Relaxed structures from a DFT study of Rh on Ba's site in BaTiO3 (P4mm)

They can include metastable forms and reference structures, such as a clean host or a free molecule. Learned potentials proposed many of the starting structures, and made any amorphous part.

A periodic cell (Ba25O78RhTi26, atomic moments summing to 0.9 μB), relaxed in r2SCAN with forces of up to 0.11 eV/Å left:
130
Lattice="11.9159 3.972 0 0 11.9159 -4.1134 3.972 0 12.3402" pbc="T T T"
Ti 1.91 9.993 -2.207
Ti 9.906 9.985 -2.151
Ti 9.961 13.965 -2.22
Ti 5.919 9.928 -2.15
O 1.98 7.929 -2.001
O 5.967 7.935 -1.995
O 3.984 9.925 -2
O 7.953 9.928 -2.003
O 11.919 9.913 -1.993
O 2.012 11.916 -1.983
O 5.965 11.913 -2.002
O 9.938 11.904 -2.005
O 7.948 13.902 -2.007
O 11.911 13.87 -1.982
Ba 3.969 11.916 -0.052
Ba 3.983 3.983 0.002
Ba 7.963 3.969 -0.01
Ba 3.96 7.947 -0.028
Ba 11.909 7.942 0.008
Ba 7.937 7.958 -0.013
Ba 7.954 11.929 -0.034
Ba 11.903 11.914 -0.016
O 2.027 2.026 0.109
O 5.96 1.984 0.107
O 1.983 5.963 0.116
O 5.963 5.965 0.116
O 9.886 5.999 0.11
O 1.969 9.927 0.115
O 5.965 9.93 0.108
O 9.925 9.938 0.122
O 9.934 13.909 0.142
Ti 1.931 1.935 1.904
Ti 9.978 5.908 1.902
Ti 1.966 9.898 1.936
Ti 5.968 9.911 1.939
Ti 5.951 1.98 1.953
Ti 1.992 5.925 1.957
Ti 5.984 5.948 1.958
Ti 9.932 9.909 1.963
Ti 9.929 13.893 1.967
O 3.985 1.984 2.108
O 1.982 3.989 2.109
O 5.958 3.979 2.107
O 9.902 3.976 2.126
O 3.971 5.969 2.113
O 7.937 5.961 2.113
O 11.916 5.99 2.129
O 1.982 7.957 2.117
O 5.963 7.953 2.116
O 9.93 7.96 2.116
O 3.977 9.925 2.083
O 7.936 9.933 2.122
O 11.913 9.945 2.119
O 5.971 11.924 2.092
O 9.918 11.926 2.127
O 11.92 13.903 2.13
Ba 3.969 11.915 3.872
Ba 3.963 3.957 4.064
Ba 7.95 3.968 4.08
Ba 11.904 3.969 4.066
Ba 3.971 7.932 4.073
Ba 7.961 7.925 4.08
Ba 11.906 7.939 4.082
Ba 7.935 11.911 4.091
Ba 11.911 11.905 4.082
O 1.97 1.988 4.231
O 5.967 1.993 4.225
O 5.958 5.952 4.243
O 9.926 9.931 4.247
O 13.901 9.926 4.242
O 9.935 5.95 4.257
O 5.931 9.938 4.275
O 9.929 13.9 4.251
O 13.933 13.912 4.278
Ti 13.88 5.949 6.049
Ti 5.968 1.987 6.052
Ti 5.958 5.925 6.079
Ti 9.926 5.944 6.083
Ti 5.995 9.854 6.114
Ti 9.947 9.923 6.086
Ti 13.907 9.894 6.078
Ti 13.876 13.828 6.114
Ti 9.921 13.896 6.09
O 3.975 2.004 6.2
O 7.934 2.001 6.241
O 5.956 3.974 6.234
O 9.938 3.977 6.249
O 13.887 3.978 6.205
O 3.972 5.958 6.232
O 7.941 5.954 6.236
O 11.924 5.968 6.242
O 5.965 7.939 6.23
O 13.899 7.948 6.234
O 9.925 7.951 6.237
O 7.931 9.941 6.23
O 11.914 9.931 6.229
O 9.931 11.918 6.238
O 13.895 11.911 6.229
O 11.931 13.906 6.225
O 5.915 11.911 6.313
O 3.976 9.873 6.359
Rh 3.976 11.907 6.8
Ba 3.966 3.975 8.206
Ba 7.945 3.975 8.21
Ba 11.925 3.97 8.21
Ba 7.952 7.933 8.22
Ba 11.905 7.947 8.212
Ba 3.967 7.955 8.227
Ba 7.916 11.915 8.221
Ba 11.898 11.908 8.225
O 5.997 9.888 8.34
O 9.925 9.927 8.345
O 13.901 9.927 8.345
O 13.859 13.862 8.328
O 5.927 1.974 8.395
O 13.932 5.944 8.391
O 5.953 5.953 8.354
O 9.936 5.952 8.362
Ti 5.973 2.068 10.237
Ti 5.929 6.014 10.198
Ti 9.902 5.953 10.203
Ti 13.863 6.036 10.232
O 7.937 1.974 10.345
O 5.966 3.964 10.349
O 11.933 5.941 10.346
O 7.951 5.951 10.344
O 13.899 7.938 10.345
O 9.932 3.965 10.353
O 13.952 3.969 10.429
O 3.975 2.028 10.483

A periodic cell (Ba25O78RhTi26, charge +2, atomic moments summing to 0.9 μB), relaxed in r2SCAN with forces of up to 0.11 eV/Å left:
130
Lattice="11.9159 3.972 0 0 11.9159 -4.1134 3.972 0 12.3402" pbc="T T T"
O 5.972 13.89 -4.016
Ti 5.928 9.924 -2.169
Ti 9.908 9.973 -2.161
O 1.988 7.958 -2.055
O 3.96 9.927 -2.084
Ti 1.878 10.003 -2.082
O 9.987 11.927 -2.059
O 8.078 13.898 -2.106
Ti 9.984 13.961 -2.085
O 0.029 5.932 -2.009
O 5.994 7.934 -2.008
O 7.975 9.945 -2.014
O 5.984 11.913 -2.016
O 2.014 11.931 -1.948
O 11.952 13.888 -1.815
Ba 3.976 3.982 -0.014
Ba 8.007 3.96 -0.011
Ba 3.978 7.936 -0.041
Ba 7.941 7.941 -0.033
Ba 11.913 7.958 -0.005
Ba 3.983 11.914 -0.032
Ba 7.958 11.917 -0.05
Ba 11.922 11.889 0.007
O 1.991 1.997 0.106
O 5.982 5.944 0.105
O 1.994 5.967 0.106
O 9.946 5.971 0.103
O 2.017 9.93 0.095
O 5.951 9.927 0.097
O 9.936 9.941 0.098
O 9.93 13.909 0.086
Ti 1.9 1.951 1.913
Ti 5.909 1.976 1.935
Ti 2.002 5.925 1.948
Ti 6.003 5.937 1.938
Ti 9.986 5.902 1.906
Ti 5.967 9.905 1.936
Ti 9.928 9.893 1.941
Ti 9.937 13.888 1.949
Ti 1.993 9.901 1.951
O 4.018 1.981 2.084
O 1.992 3.975 2.099
O 5.997 3.958 2.094
O 3.98 5.949 2.101
O 7.958 5.955 2.095
O 11.929 5.995 2.136
O 5.967 7.944 2.098
O 1.999 7.96 2.108
O 9.945 7.967 2.096
O 3.985 9.93 2.107
O 7.949 9.933 2.086
O 11.922 9.941 2.113
O 5.978 11.925 2.091
O 9.927 11.942 2.102
O 11.925 13.905 2.09
O 9.95 3.996 2.163
Ba 3.988 7.892 4.037
Ba 3.984 11.914 4.044
Ba 3.979 3.944 4.058
Ba 7.959 3.965 4.082
Ba 11.92 4.003 4.128
Ba 7.992 7.91 4.051
Ba 11.919 7.94 4.092
Ba 7.971 11.916 4.052
Ba 11.894 11.892 4.056
O 1.995 1.994 4.25
O 5.993 1.983 4.211
O 5.973 5.947 4.231
O 5.989 9.936 4.218
O 13.911 9.921 4.236
O 13.896 13.908 4.216
O 9.944 5.966 4.261
O 9.914 9.934 4.255
O 9.941 13.892 4.258
Ti 5.97 1.941 6.045
Ti 6.065 9.795 6.027
Ti 13.82 13.767 6.03
Ti 5.991 5.88 6.063
Ti 13.905 5.917 6.072
Ti 9.933 5.952 6.089
Ti 10.012 9.926 6.095
Ti 13.951 9.855 6.07
Ti 9.833 13.876 6.105
O 3.995 1.99 6.216
O 7.95 1.999 6.221
O 5.961 3.979 6.226
O 9.943 3.975 6.234
O 13.908 3.977 6.219
O 7.943 5.949 6.23
O 3.974 5.969 6.212
O 11.929 5.976 6.245
O 5.994 7.951 6.231
O 9.899 7.965 6.247
O 13.917 7.956 6.24
O 3.987 9.802 6.182
O 11.91 9.919 6.223
O 9.973 11.922 6.243
O 13.886 11.919 6.233
O 7.885 10.017 6.276
O 12.01 13.974 6.275
O 5.52 11.859 6.424
Rh 3.982 11.203 7.481
Ba 3.981 3.965 8.19
Ba 7.939 3.951 8.208
Ba 11.891 3.969 8.193
Ba 3.981 7.871 8.225
Ba 7.963 7.924 8.229
Ba 11.923 7.922 8.221
Ba 7.88 11.904 8.228
Ba 11.911 11.903 8.226
O 5.977 5.944 8.349
O 9.945 9.932 8.333
O 13.907 9.918 8.337
O 5.589 10.105 8.33
O 14.31 14.083 8.335
O 5.966 1.922 8.416
O 13.927 5.897 8.398
O 9.934 5.95 8.361
Ti 9.923 5.923 10.206
Ti 5.945 6.006 10.189
Ti 13.937 6.045 10.239
O 3.984 2.139 10.319
Ti 5.857 2.078 10.252
O 7.968 5.965 10.34
O 13.887 7.935 10.339
O 7.941 1.895 10.356
O 6.003 3.957 10.35
O 9.913 3.951 10.351
O 11.984 5.857 10.353
O 14.37 3.92 10.532

A periodic cell (Ba11O36RhTi12, charge +3), relaxed in r2SCAN with forces of up to 0.10 eV/Å left:
60
Lattice="-3.972 -7.944 -4.1134 3.972 -7.944 4.1134 -7.944 3.972 4.1134" pbc="T T T"
O -1.924 -12.017 -1.982
O -1.982 -7.935 -2.001
Ti -5.877 -5.974 -1.967
O -3.937 -9.982 -1.938
O -3.943 -5.899 -1.936
O -5.964 -7.951 -1.775
Ba -3.961 -7.938 0.015
Ba -7.973 -3.968 -0.023
Ba -4.007 -3.924 0.012
Ba -0.066 -3.838 -0.04
O -5.994 -9.977 0.101
O -1.983 -9.95 0.113
O -9.942 -5.967 0.105
O -5.959 -5.943 0.053
O -1.988 -5.939 0.101
O -5.987 -1.998 0.098
O -1.787 -1.468 0.159
Ti -2.01 -9.888 1.929
Ti -10.045 -5.866 1.913
Ti -2.072 -5.887 1.912
Ti -10.001 -2.066 1.901
Ti -6.082 -1.934 1.945
O -2.013 -12.028 2.015
Ti -5.895 -9.964 2.001
Ti -6.063 -5.928 1.962
O -2.002 -3.943 2.025
O -3.912 -1.941 2.048
O -5.814 -11.915 2.075
O -0.011 -9.985 2.087
O -3.989 -9.927 2.092
O -6.06 -8.031 2.075
O -1.979 -7.987 2.085
O 1.824 -7.949 2.057
O -7.932 -5.96 2.079
O -3.974 -5.986 2.073
O -0.009 -5.935 2.1
O -5.969 -3.992 2.092
O -7.963 -1.986 2.087
Ti -2.014 -1.874 2.121
O -6.073 0.03 2.098
O -9.86 0.096 2.12
O -3.977 1.925 2.071
Rh 3.204 -7.944 3.373
Ba -3.984 -7.938 4.046
Ba -8.014 -3.961 4.034
Ba -3.988 -3.966 4.009
Ba -7.997 -8.05 4.056
Ba -0.118 -7.925 4.121
O -5.987 -5.992 4.147
Ba -0.007 -3.99 4.084
Ba -4.031 0.021 4.101
O -5.966 -9.912 4.211
O -5.986 -1.966 4.156
O 2.204 -6.5 4.296
O -2.063 -5.925 4.275
Ti -6.108 -6.043 5.947
Ti -6.124 -1.913 5.95
Ti -1.906 -5.882 6.117
O -4.053 -5.472 6.389
O -4.031 -2.478 6.383

A periodic cell (Ba11O36RhTi12, charge +2, atomic moments summing to 0.9 μB), relaxed in r2SCAN:
60
Lattice="-3.972 -7.944 -4.1134 3.972 -7.944 4.1134 -7.944 3.972 4.1134" pbc="T T T"
O -3.946 -9.566 -2.244
O -3.965 -6.364 -2.219
O -2.047 -11.818 -1.985
Ti -1.945 -6.099 -1.968
O -2.013 -3.926 -1.992
Ti -6.034 -5.897 -1.876
O -2.009 -5.983 -0.118
Ba -3.935 -11.968 0.031
Ba 0.005 -12.011 0.009
O -9.868 -5.982 0.002
O -5.913 -5.954 -0.04
Ba -7.93 -3.95 0.038
Ba -3.954 -3.979 0.044
O -1.75 -1.575 -0.046
O -1.969 -9.934 0.076
Ba -7.936 -7.983 0.059
Ba -3.972 -7.97 0.082
O -5.922 -2.025 0.109
Rh -0.719 -0.006 0.737
O -5.905 -11.952 2.041
O -1.856 -11.991 2.023
Ti 1.968 -9.956 2.044
O -7.899 -9.904 2.02
Ti -2.01 -9.919 1.953
Ti -9.874 -5.973 1.976
O -1.87 -3.953 1.972
Ti -5.971 -1.938 1.982
O -3.907 -13.885 2.052
O -3.865 -9.999 2.091
O 0.079 -9.918 2.126
O -5.898 -7.995 2.051
O -1.954 -7.959 2.07
O -7.916 -6.015 2.057
O -3.92 -5.956 2.06
O 0.062 -5.985 2.092
O -9.744 -3.984 2.093
O -5.939 -4.043 2.1
O -3.903 -2.055 2.07
O -7.909 -1.972 2.073
O -5.892 -0.035 2.078
O -2.044 -0.032 2.115
Ti -5.942 -5.952 2.182
Ti -1.974 -6.008 2.181
Ti -2.034 -2.105 2.226
Ti -6.034 -9.966 2.25
O -1.957 -5.946 4.012
O -1.906 -2.068 4.034
O -5.92 -9.933 4.077
Ba -3.961 -7.97 4.142
Ba -0.039 -7.957 4.137
O 2.223 -6.413 4.118
O -5.947 -6.019 4.098
Ba -7.925 -3.99 4.112
Ba -7.929 0.006 4.112
Ba -3.952 -4.008 4.158
O -5.931 -1.96 4.176
O -5.939 -3.985 5.991
Ti -5.946 -2.146 6.043
O -3.896 -6.009 6.128
Ti -2.069 -5.878 6.336

A periodic cell (Ba11O36RhTi12, charge +1), relaxed in r2SCAN with forces of up to 0.11 eV/Å left:
60
Lattice="-3.972 -7.944 -4.1134 3.972 -7.944 4.1134 -7.944 3.972 4.1134" pbc="T T T"
Ti -5.92 -5.977 -2.109
Ti -2.093 -6.03 -2.133
O -2.019 -11.939 -1.989
O -3.962 -9.964 -1.99
O -1.963 -7.974 -1.964
O -2.01 -3.992 -2.048
O -5.976 -7.969 -1.945
O -3.953 -5.963 -1.848
Ba -0.007 -11.855 -0.008
Ba -3.967 -7.953 -0.022
Ba -8.004 -3.988 -0.031
Ba -3.973 -3.96 -0.004
Ba -0.041 -3.982 -0.039
O -1.664 -14.07 0.099
O -5.92 -9.971 0.134
O -9.913 -6 0.086
O -5.971 -5.974 0.101
O -1.961 -5.986 0.121
O -5.95 -2 0.097
O -1.985 -2.017 0.097
O -1.999 -9.93 0.162
Ti -5.877 -9.87 1.946
Ti -10.024 -5.91 1.894
Ti -6.021 -5.927 1.942
Ti -5.982 -1.99 1.933
Ti -1.955 -1.921 1.907
O -3.912 -13.855 2.046
Ti -1.942 -9.904 1.99
Ti -2.058 -5.931 1.97
O -7.977 -1.994 2.018
O -1.93 -11.951 2.082
O 0.048 -9.854 2.117
O -7.942 -9.826 2.054
O -5.925 -7.968 2.131
O -2.008 -7.983 2.143
O -7.925 -5.981 2.096
O -3.953 -5.965 2.103
O -5.97 -3.991 2.089
O -1.942 -4.023 2.107
O -3.966 -2.009 2.1
O -5.934 -0.016 2.108
O -4.004 -10.014 2.154
O 0.051 -6.051 2.153
Rh -7.954 -11.193 3.402
Ba -3.98 -7.946 4.097
Ba 0.047 -7.931 4.122
Ba -7.968 -3.979 4.065
Ba -3.971 -3.962 4.066
Ba 0.01 -3.984 4.093
Ba -3.988 0.003 4.062
O -6.277 -10.099 4.199
O -5.999 -2.015 4.217
O -5.947 -5.906 4.267
O -1.988 -5.931 4.27
Ti -6.052 -1.92 6.046
Ti -5.923 -5.997 6.113
Ti -2.088 -5.998 6.116
O -3.958 -6.109 6.188
O -5.604 -3.942 6.388
O -2.328 -3.946 6.386

A periodic cell (Ba11O36RhTi12, charge +3), relaxed in HSE06 with forces of up to 0.19 eV/Å left:
60
Lattice="-3.972 -7.944 -4.1134 3.972 -7.944 4.1134 -7.944 3.972 4.1134" pbc="T T T"
Ti -5.835 -6.065 -2.2
O -5.961 -7.927 -1.981
O -3.949 -5.905 -1.974
O -3.934 -9.981 -1.872
O -1.949 -7.936 -1.878
O -7.99 -5.948 -1.947
Ti -2.087 -9.797 -1.823
Ba -0.011 -11.974 -0.007
O -1.964 -9.934 0.027
Ba -3.997 -7.884 0.002
Ba -7.992 -3.995 -0.038
Ba -3.965 -3.986 -0.008
O -5.97 -1.971 0.077
O -2.017 -13.842 0.17
O -6.009 -9.892 0.181
O -5.971 -5.968 0.159
O -1.96 -5.944 0.164
O -1.915 -2.047 0.155
Ti -5.889 -9.83 1.948
Ti -6.075 -5.912 1.932
Ti -9.948 -2.04 1.93
Ti -5.985 -2.031 1.894
Ti -1.96 -1.979 1.909
Ti -1.999 -9.95 2.03
Ti -2.064 -5.962 1.958
O -8.001 -5.935 2.003
O -1.958 -11.811 2.113
O -3.994 -9.954 2.086
O 0.05 -9.878 2.107
O -9.85 -7.98 2.065
O -6.053 -7.989 2.139
O -1.986 -7.996 2.089
O 0.132 -6.062 2.116
O -3.957 -5.987 2.106
O -5.965 -3.975 2.068
O -1.939 -4.009 2.144
O -7.878 -1.987 2.123
O -3.954 -1.987 2.06
O -9.868 0.032 2.09
O -5.969 0.018 2.155
O -7.849 -10.308 2.413
Ba -3.967 -3.97 3.954
O -6.552 2.563 3.982
Ba 0.102 -7.987 4.079
Ba -3.976 -7.942 4.058
Ba -0.008 -4.003 4.095
Ba -7.931 -3.909 4.112
Ba -7.94 0.01 4.116
Ba -3.972 -0.03 4.056
O -1.914 -6.038 4.19
O -6.003 -5.937 4.24
O -5.881 -9.965 4.29
O -5.846 -2.064 4.337
Ti -6.044 -6.065 6.029
Ti -1.844 -6.103 5.973
O -3.945 -5.837 6.136
O -2.114 -4.004 6.15
Ti -5.998 -1.909 6.124
O -5.576 -4.065 6.491
Rh -3.721 -4.237 7.167

A periodic cell (Ba11O36RhTi12, charge +2, net moment 1 μB), relaxed in HSE06 with forces of up to 0.13 eV/Å left:
60
Lattice="-3.972 -7.944 -4.1134 3.972 -7.944 4.1134 -7.944 3.972 4.1134" pbc="T T T"
Ti -5.851 -6.041 -2.203
Ti -2.171 -9.81 -2.132
O -1.95 -7.914 -1.958
O -8.027 -5.865 -1.971
O -3.956 -5.923 -1.99
O -2.001 -3.978 -2.022
O -5.986 -7.856 -1.93
O -3.924 -9.88 -1.774
Ba -0.069 -11.899 -0.057
Ba -8.031 -3.982 -0.056
Ba -4.01 -7.915 0.014
Ba -0.039 -7.931 -0.031
Ba -0.027 -4.075 -0.027
Ba -3.984 -3.999 -0.01
O -1.995 -13.858 0.143
O -1.959 -9.916 0.146
O -5.954 -5.924 0.148
O -5.957 -1.988 0.107
O -1.545 -1.792 0.127
O -5.991 -9.954 0.168
O -1.975 -5.968 0.162
Ti -6.07 -5.916 1.93
Ti -10.031 -2.051 1.869
Ti -6.049 -2.035 1.892
Ti -2.099 -10.004 1.96
Ti -6.11 -9.811 1.982
Ti -2.043 -6.052 1.963
O -7.944 -5.943 2.018
O 1.943 -3.938 2.047
O -3.817 -1.979 1.989
Ti -1.959 -2.004 1.988
O -1.94 -11.856 2.121
O -3.976 -9.998 2.111
O -7.926 -9.745 2.092
O -5.928 -7.935 2.108
O -1.991 -7.924 2.134
O 0.132 -6.059 2.116
O -3.907 -5.927 2.122
O -5.942 -3.95 2.097
O -1.88 -3.879 2.063
O -7.892 -1.981 2.068
O -5.899 -0.001 2.096
O 0.115 -9.852 2.161
Ba -3.986 -7.97 4.028
Ba -3.967 -3.961 4.01
Ba 0.116 -7.977 4.059
Ba 0.003 -3.982 4.075
Ba -3.984 0.007 4.056
O -5.964 -9.912 4.218
O -5.99 -5.948 4.212
O -1.939 -5.947 4.213
O -6.371 2.174 4.229
O -5.903 -2.034 4.271
Ti -6.051 -6.106 5.994
Ti -1.877 -6.098 5.986
Ti -5.956 -1.856 6.075
O -3.96 -6.102 6.182
O -2.455 -4.056 6.404
O -5.457 -4.047 6.411
Rh -3.973 -4.697 7.437

A periodic cell (Ba11O36RhTi12, charge +1), relaxed in HSE06 with forces of up to 0.14 eV/Å left:
60
Lattice="-3.972 -7.944 -4.1134 3.972 -7.944 4.1134 -7.944 3.972 4.1134" pbc="T T T"
Ti -2.157 -9.831 -2.161
Ti -5.862 -6.035 -2.19
O -1.951 -7.911 -1.954
O -8.007 -5.874 -1.968
O -3.962 -5.922 -1.973
O -2.005 -3.958 -2.001
O -5.98 -7.868 -1.928
O -3.927 -9.887 -1.808
Ba -0.062 -11.896 -0.051
Ba -8.029 -3.978 -0.051
Ba -4.012 -7.934 0.021
Ba -0.042 -7.936 -0.033
Ba -3.99 -3.988 -0.006
O -5.957 -1.975 0.12
O -1.627 -1.806 0.107
O -1.998 -13.853 0.16
O -5.984 -9.947 0.189
O -1.963 -9.912 0.167
O -1.98 -5.963 0.162
O -5.952 -5.931 0.159
Ti -6.065 -5.949 1.946
Ti -10.034 -2.035 1.892
Ti -6.048 -2.027 1.909
Ti -1.964 -1.99 1.948
Ti -2.093 -9.995 1.975
Ti -6.115 -9.886 1.992
Ti -2.048 -6.029 1.966
O -7.946 -5.939 2.027
O -3.819 -1.976 2.001
O -1.943 -11.859 2.136
O -3.963 -9.983 2.127
O -7.926 -9.754 2.095
O -5.931 -7.917 2.126
O -1.99 -7.909 2.141
O 0.123 -6.046 2.109
O -3.91 -5.917 2.13
O -5.943 -3.938 2.105
O -1.884 -3.889 2.063
O 1.952 -3.938 2.057
O -7.892 -1.97 2.086
O -5.898 0.017 2.111
O 0.093 -9.855 2.162
Ba -3.974 -3.965 4.047
Ba -3.996 -7.953 4.051
Ba 0.098 -7.962 4.06
Ba 0.009 -3.973 4.068
Ba -7.964 -0.074 4.08
Ba -3.985 -0.001 4.067
O -5.963 -9.899 4.242
O -5.999 -5.934 4.223
O -1.933 -5.933 4.222
O -6.297 2.159 4.217
O -5.91 -2.02 4.259
Ti -6.05 -6.039 6.023
Ti -1.883 -6.048 6.011
Ti -5.959 -1.923 6.067
O -3.956 -6.075 6.162
O -5.571 -4.012 6.372
O -2.349 -4.011 6.368
Rh -3.968 -4.705 7.476

A periodic cell (Ba11O36RhTi12, net moment 1 μB), relaxed in HSE06 with forces of up to 0.14 eV/Å left:
60
Lattice="-3.972 -7.944 -4.1134 3.972 -7.944 4.1134 -7.944 3.972 4.1134" pbc="T T T"
Ti -5.919 -6.021 -2.215
O -1.994 -11.92 -1.979
O -3.965 -9.949 -1.975
O -5.983 -7.938 -1.985
O -1.939 -7.945 -1.976
O -7.956 -5.957 -1.983
O -3.963 -5.931 -1.982
O -1.982 -3.962 -1.996
Ba -3.989 -7.95 -0.058
Ba -0.029 -11.917 -0.009
Ba -7.967 -3.987 -0.035
Ba -3.995 -3.985 -0.046
O -1.975 -5.978 0.126
O -5.961 -1.975 0.127
O -2.023 -2.024 0.11
O -2.047 -13.85 0.151
O -5.983 -9.931 0.229
O -1.997 -9.918 0.163
O -9.881 -6.008 0.15
O -5.966 -5.977 0.152
Ti -6.032 -5.97 1.936
Ti -2.019 -5.983 1.911
Ti -10.026 -5.896 1.898
Ti -10.001 -2.059 1.898
Ti -6.004 -1.998 1.916
Ti -1.966 -1.94 1.855
Ti -2.019 -9.955 1.952
Ti -5.952 -9.868 2.011
O -1.98 -11.887 2.128
O -3.97 -9.923 2.134
O 0.035 -9.912 2.114
O -5.945 -7.938 2.144
O -1.97 -7.931 2.125
O -7.907 -5.963 2.13
O -3.935 -5.97 2.089
O 0.034 -5.978 2.119
O -5.954 -3.966 2.092
O -1.951 -3.978 2.091
O -7.901 -1.985 2.117
O -3.948 -1.974 2.085
O -5.944 0.001 2.121
O -5.976 -11.911 2.218
O 2.061 -7.94 2.207
O -7.933 -9.875 2.272
Ba -3.959 -3.96 3.831
Ba -3.964 -7.924 4.086
Ba 0.02 -7.947 4.066
Ba -7.934 -3.977 4.087
Ba -0.036 -3.962 4.088
Ba -7.962 0.003 4.081
Ba -3.975 -0.022 4.073
O -5.901 -9.887 4.26
O -5.92 -5.941 4.285
O -1.999 -5.943 4.307
O -5.923 -1.992 4.299
Ti -5.999 -6.042 6.088
Ti -1.938 -6.034 6.099
Ti -6.015 -1.899 6.096
O -3.954 -5.998 6.365
Rh -3.951 -3.968 6.766

A periodic cell (Ba11O36RhTi12, charge -1), relaxed in HSE06 with forces of up to 0.17 eV/Å left:
60
Lattice="-3.972 -7.944 -4.1134 3.972 -7.944 4.1134 -7.944 3.972 4.1134" pbc="T T T"
Ti -5.938 -6.014 -2.207
O -2.006 -11.923 -1.972
O -3.971 -9.954 -1.966
O -5.976 -7.951 -1.967
O -1.941 -7.949 -1.964
O -7.94 -5.985 -1.977
O -3.968 -5.931 -1.966
O -1.992 -3.961 -1.989
Ba -3.987 -3.98 -0.05
Ba -0.022 -11.909 0.002
Ba -3.989 -7.963 -0.039
Ba -7.946 -3.987 -0.008
O -2.047 -13.848 0.15
O -5.968 -5.987 0.149
O -1.971 -5.983 0.125
O -5.969 -1.964 0.125
O -2.017 -2.021 0.103
O -5.985 -9.956 0.24
O -1.995 -9.918 0.168
O -9.876 -6.018 0.15
Ti -6.013 -6.001 1.934
Ti -1.987 -5.981 1.908
Ti -10.002 -5.914 1.906
Ti -10 -2.042 1.905
Ti -5.999 -1.969 1.916
Ti -1.945 -1.93 1.85
Ti -5.984 -9.954 2.029
Ti -2.02 -9.948 1.962
O -1.985 -11.897 2.135
O -3.955 -9.904 2.142
O 0.015 -9.926 2.127
O -1.964 -7.926 2.134
O -7.918 -5.967 2.132
O -3.945 -5.98 2.076
O 0.008 -5.962 2.126
O -5.969 -3.965 2.077
O -1.949 -3.979 2.071
O -7.912 -1.983 2.121
O -3.959 -1.96 2.067
O -5.953 -0.005 2.135
O -5.852 -11.917 2.248
O -7.947 -9.846 2.249
O -5.948 -7.928 2.153
O 1.954 -7.94 2.233
Ba -3.961 -3.96 3.747
Ba -3.975 -7.913 4.091
Ba 0.004 -7.933 4.094
Ba -7.926 -3.98 4.082
Ba -0.025 -3.965 4.089
Ba -7.951 -0.003 4.085
Ba -3.977 -0.036 4.082
O -5.904 -9.879 4.26
O -5.926 -5.925 4.299
O -2.004 -5.924 4.322
O -5.926 -2.009 4.312
Ti -5.977 -5.978 6.107
Ti -1.974 -5.958 6.118
Ti -5.978 -1.96 6.116
O -3.96 -6.01 6.341
Rh -3.931 -3.955 6.525

A periodic cell (Ba11O36RhTi12, charge +3, net moment 2 μB), relaxed in HSE06 with forces of up to 0.19 eV/Å left:
60
Lattice="-3.972 -7.944 -4.1134 3.972 -7.944 4.1134 -7.944 3.972 4.1134" pbc="T T T"
Ti -5.825 -6.12 -2.189
O -5.957 -7.932 -1.984
O -3.945 -5.937 -1.969
O -8.029 -5.954 -1.946
O -3.893 -10.002 -1.842
O -1.893 -7.958 -1.848
Ti -2.071 -9.879 -1.707
Ba 0.016 -12.012 0.02
Ba -3.993 -7.911 0.008
Ba -8.01 -4.008 -0.023
Ba -3.956 -4.022 -0.003
O -1.936 -9.971 0.065
O -5.97 -5.979 0.14
O -1.931 -5.941 0.122
O -10.986 -4.874 0.125
O -1.943 -2.067 0.142
O -5.955 -1.971 0.051
O -2.013 -13.846 0.175
O -5.99 -9.912 0.187
Ti -5.878 -9.846 1.949
Ti -2.052 -6.03 1.924
Ti -6.098 -5.944 1.916
Ti -9.959 -2.1 1.948
Ti -1.97 -2.052 1.896
Ti -6.003 -2.037 1.924
O -9.84 -7.931 2.048
O -7.958 -5.955 2.009
O -1.965 -11.81 2.144
O -3.971 -9.942 2.103
O 0.057 -9.906 2.119
O -6.007 -7.982 2.13
O -1.951 -7.956 2.071
O -3.912 -5.987 2.085
O 0.139 -6.011 2.093
O -5.948 -3.971 2.063
O -1.922 -3.975 2.131
O -7.84 -1.993 2.116
O -3.927 -1.991 2.066
O -9.877 0.009 2.097
O -5.957 0.024 2.13
Ti -1.978 -9.998 2.152
O -7.871 -10.164 2.349
Ba -3.962 -3.985 3.882
Ba -3.951 -0.049 4.035
Ba -3.992 -7.958 4.062
Ba 0.142 -7.997 4.058
O -1.898 -6.038 4.117
Ba -0.002 -4.007 4.123
Ba -7.907 -3.944 4.14
Ba -7.95 0.005 4.099
O -5.973 -5.956 4.244
O -5.863 -9.957 4.309
O -5.857 -2.033 4.288
Ti -1.87 -6.101 5.864
Ti -6.021 -6.1 6.04
Ti -6.002 -1.886 6.088
O -3.915 -5.929 6.202
O -2.042 -4.027 6.186
O -5.68 -4.014 6.4
Rh -3.83 -4.117 7.019
